La2O2CN2 (Fmmm) by HSE06 → calculated minimum vertical gap between the valence and conduction bands 3.73 eV
Cs2RbI3 (I4/mmm) by HSE06 → calculated minimum vertical gap between the valence and conduction bands 4.83 eV
FeKO2 (Pnma) by r2SCAN+U → calculated minimum vertical gap between the valence and conduction bands 3.53 eV
ordered Sr0.5Ca0.5SiN2 (I-4) by HSE06 → calculated minimum vertical gap between the valence and conduction bands 5.21 eV
CdCsBSe3 (Aem2) by HSE06 → calculated minimum vertical gap between the valence and conduction bands 2.69 eV
Hg3S2 (P-1) by HSE06+D3 → calculated minimum vertical gap between the valence and conduction bands 1.62 eV, calculated E_g (with SOC) 0.99 eV, ρ 9.22 g/cc, energy relative to competing phases 36 meV atom⁻¹
Th2YHO5 (P3m1) by HSE06 → calculated minimum vertical gap between the valence and conduction bands 5.60 eV
In2YbSe4 (Cccm) by HSE06 → calculated minimum vertical gap between the valence and conduction bands 1.44 eV
Lu(CN2)Cl (Cmmm) by PBE → calculated minimum vertical gap between the valence and conduction bands 3.10 eV
AlOBr (Pmmn) by HSE06 → calculated minimum vertical gap between the valence and conduction bands 5.85 eV
LaCsO2 (P63/mmc) by HSE06 → calculated minimum vertical gap between the valence and conduction bands 4.32 eV
LiNiO2 (C2) by r2SCAN+U → calculated minimum vertical gap between the valence and conduction bands 0.95 eV [expt.: LiNiO2 (R-3m): band gap = 0.4 eV (powder)]